DFT results

1. AgZnGaAl2 in I4mm: LDA (remark: doubtful: it includes the strain energy of another functional's geometry) formation enthalpy 0.12 eV per atom
2. PbZnSe2 in P63mc: PBEsol formation enthalpy -0.43 eV per atom
3. CsH2PO3S in Cm: PBEsol formation enthalpy -1.61 eV per atom
4. NaIrS2 in R3m: PET-OMat-S (machine-learned potential) formation enthalpy -0.68 eV per atom
5. Ba2CdAs2 in Cmc2_1: MACE-MPA-0 (machine-learned potential) formation enthalpy -0.93 eV per atom
6. Sc2TaNbO8 in P2: r2SCAN formation enthalpy -3.43 eV per atom
7. KNbTe2 in P6_3/mmc: r2SCAN formation enthalpy -0.79 eV per atom
8. CdZn7S5Se3 in P3m1: PET-OMat-S (machine-learned potential) formation enthalpy -0.74 eV per atom
9. BaAgBiSe3 in P21/m: PBEsol+D3 (remark: doubtful: it includes the strain energy of another functional's geometry) formation enthalpy -0.87 eV per atom
10. TiRuC in Pmn2_1: BEEF-vdW formation enthalpy -0.43 eV per atom
11. Ag5In in P-62m: HSE06 formation enthalpy -0.06 eV per atom
12. Cd2HgZn2S5 in R3m: HSE06 formation enthalpy -0.72 eV per atom
13. SrAlZn2Si2 in P-3m1: BEEF-vdW formation enthalpy -0.11 eV per atom
14. Ba8SbAs3 in Amm2: PBEsol formation enthalpy -0.88 eV per atom
15. Ni2AuCu3 in P4/mmm: optPBE-vdW formation enthalpy 0.03 eV per atom
16. Sc2CuGa3 in P3m1: LDA (remark: doubtful: it includes the strain energy of another functional's geometry) formation enthalpy -0.62 eV per atom
17. Hf2Al in P6_3/mmc: LAK formation enthalpy -0.29 eV per atom
18. Co3NCl2I in Pm: r²SCAN+rVV10 formation enthalpy -0.33 eV per atom
19. Hg3BeSeTe3 in Pmm2: r2SCAN formation enthalpy -0.25 eV per atom
20. vacancy-ordered double perovskite K2RuBr6: OFR2 formation enthalpy -1.20 eV per atom
21. potassium hexaiodotellurate in Fm-3m: PBEsol formation enthalpy -0.93 eV per atom
22. marcasite-type NiSe2 in Pnnm: PBEsol formation enthalpy -0.30 eV per atom; vs measured: NiSe2 (Pa-3): formation enthalpy = -109 kJ/mol (give or take 0.044, at 298 K)
23. MgSn2Te3 in P-3m1: rev-vdW-DF2 (remark: doubtful: it includes the strain energy of another functional's geometry) formation enthalpy -0.47 eV per atom
24. Na2AgPO4 in I-42m: RPA@r²SCAN formation enthalpy -1.98 eV per atom
25. L12 TiRh3: PET-OMat-S (machine-learned potential) formation enthalpy -0.63 eV per atom
26. MgZr2Au3 in P4/mmm: PET-OMAD-S (machine-learned potential) formation enthalpy -0.57 eV per atom
27. CsRbZn2Bi2 in P4mm: MACE-MPA-0 (machine-learned potential) formation enthalpy -0.26 eV per atom
28. Zr3S4Se2 in C2/m: SG4 (remark: doubtful: it includes the strain energy of another functional's geometry) formation enthalpy -1.45 eV per atom
29. indium monoselenide in F-43m: RPA@r²SCAN formation enthalpy -0.24 eV per atom; vs measured: InSe (R3m): formation enthalpy = -118 kJ/mol (powder, 298 K, standard enthalpy from Barin's thermochemical tables)
30. Ti2CSb in R-3m: PBEsol formation enthalpy -0.74 eV per atom
31. ScCd2 in P6/mmm: r2SCAN formation enthalpy -0.28 eV per atom
32. Co4Ti3Ni in Im-3m: PET-OMat-S (machine-learned potential) formation enthalpy -0.31 eV per atom